Task: estimate the MACE-MPA-0 (machine-learned potential) result for L12 FePd₃.
Answer: bulk modulus 171 GPa
Experimentally, it has a bulk modulus of 183 GPa (atomically ordered cubic (Cu3Au type), high-pressure powder neutron diffraction).

Task: estimate the DFT-PBE result for Hf₂ZrSnO₈ (Cmmm).
Answer: volume 12.8 Å³ per atom